La4Sc in I4/m
functional: optPBE-vdW
volume: 34.2 Å³/atom

magnesium chromate in Cmcm
functional: PET-OMAD-S (machine-learned potential)
volume: 12.1 Å³/atom
experimental value: volume = 11.78 Å³/atom (diffraction)